Simulation summary

Q: What does HSE06+D3 give for a two-dimensional crystal of BiSeBr in P6$_{3}$mc, no. 186 (2-layer stack)?
A: The calculated lowest direct bandgap is 2.103 eV.
Measurements on BiSeBr (Pnma) find a smallest direct gap of 1.54 eV (film, room-temperature photoluminescence peak).